Calculated properties

HoNiO3 perovskite (space group Pnma, orthorhombic) by r2SCAN+U -> volume per atom 10 Å³ per atom; vs experimental value: volume = 10.60 Å³/atom (diffraction)
RbPuSnSe3 (space group P21/m, monoclinic) by r2SCAN+rVV10 -> volume per atom 34 Å³ per atom